## rhombohedral DyKTe₂ (space group R3̄m, No. 166)
PBEsol+U results
magnetic moment per atom: 1.25 μB per atom

## VTe2 (space group P63mc)
HSE06+D3(BJ) results
magnetic moment per atom: 0.52 μB per atom

## Fe2AlB2 (space group Cmmm)
r²SCAN+SOC results
magnetic moment per atom: 0.60 μB per atom
experimental value: net moment 0.48 μB/atom (at 2 K, by magnetometry, on a single crystal)

## cubic ZnRuBa₂O₆ (space group Fm3̄m, No. 225)
PBEsol results
remark: not the ground state
magnetic moment per atom: 0.20 μB per atom

## monoclinic NiPd₂Ag₂ (space group P2/m, No. 10)
AM05+SOC results
magnetic moment per atom: 0.13 μB per atom

## triclinic CuCs₃F₆ (space group P1̄, No. 2), at 4 gigapascals
HSE06 results
magnetic moment per atom: 0.20 μB per atom

## cubic barium iron tantalate (Ba₂FeTaO₆) (space group Fm3̄m, No. 225), keeping the Ba₂AlTaO₆ lattice
TASK results
magnetic moment per atom: 0.50 μB per atom

## rhombohedral SnMn₃Nb₂ (space group R3̄m, No. 166)
PBEsol results
magnetic moment per atom: 0.51 μB per atom